HSE06 predicts that Ba4SrTe5 [R-3m] (+3.6% uniaxial strain along [0001], other dimensions held) has a calculated energy gap of 2.36 eV. PBEsol predicts that MgIr2ZnGa2 [P-3m1] has a calculated energy gap of 0.00 eV. In experiments on unstrained CdSe (phase not stated), the band gap is 1.73 eV (bulk (large) crystals). HSE06 gives cadmium(II) selenide [P4_2/mnm] (at the lattice parameters of CdS) a calculated energy gap of 2.03 eV. In the lab, PbSe (Fm-3m) shows a band gap of 0.15 eV (12 K, laser emission). r2SCANh gives lead monoselenide [P3m1] a calculated energy gap of 0.72 eV.